Computed values

1. Nb2O8TaV (Cmm2), -1.5% biaxial strain in the (001) plane: SCAN net magnetic moment 0.33 μB/atom
2. FeTaS4 (P-6m2), +4.5% biaxial strain in the (0001) plane, other dimensions held: rev-vdW-DF2 mean distance to the nearest neighbour 2.413 Å, shortest distance from Ta to its first shell of neighbours 2.495 Å, longest distance from Ta to its first shell of neighbours 2.495 Å
3. LuNaO2 (R-3m): DFT (PBE) lattice constant a 3.349 Å, lattice constant c 16.70 Å, density 7.059 g/cm³, mean distance to the nearest neighbour 2.324 Å; vs experimental value: a = 3.334, c = 16.549 Å (powder XRD)
4. B4N3P (Imm2): PBE+D3(BJ) formation energy -0.52 eV/atom
5. CMoNbSi (P3m1), P3m1 order with 14% unlike pairs: r2SCAN meta-GGA volume 13.2 Å³/atom
6. Ti4TeS3 (P-6m2), +3% shear strain between [1-100] and [11-20]: DFT (PBE) density of states within about 0.2 eV of the Fermi level 0.617 states/eV per atom, energy relative to the unstrained cell 2.656 meV/atom, shear stress 1.760 GPa
7. LaO3Sc (P3m1): r2SCAN meta-GGA volume 13.8 Å³/atom; vs experimental value: LaO3Sc (Pnma): volume 13.31 Å³/atom (diffraction)
8. SSeTi, 2D sheet: DFT (PBE) (remark: doubtful) work function 5.40 eV
9. BiCa2O6Ta (Pmm2): PBE0@PBE calculated band gap 3.21 eV
10. Al3B3N4As2 (P3m1), at 3 GPa: PET-OMAD-S+D3(BJ) (machine-learned potential) volume 10.8 Å³/atom
11. HfO4Si (P21/m), on the lattice of HfTiO4: DFT (PBE) lowest optical phonon at the zone centre (negative if imaginary) 58.03 cm⁻¹, mean electronic relative permittivity 4.060, long-wavelength refractive index (mean over directions) 2.015; vs experimental value: unstrained HfO4Si (phase not stated): electronic permittivity 3.8
12. InGaAlP3 (Cm), -1.5% uniaxial strain along [010]: DFT (PBE) lowest optical phonon at the zone centre (negative if imaginary) 78.85 cm⁻¹, mean electronic relative permittivity 9.881, long-wavelength refractive index (mean over directions) 3.143